Computed values

Q: What does PBEsol give for a sheet of nickel oxide (NiO)?
A: The DOS within ~0.2 eV of EF is 0.703 states/eV per atom, the spin polarization near EF is -37.79 % and the max. atomic spin moment ms is 0.850 μB.

Task: estimate the r2SCAN result for PbTh (R3̄m).
Answer: V/N 30.4 Å^3/atom
In the lab, PbTh (I41/amd) shows a volume of 29.15 Å³/atom (diffraction).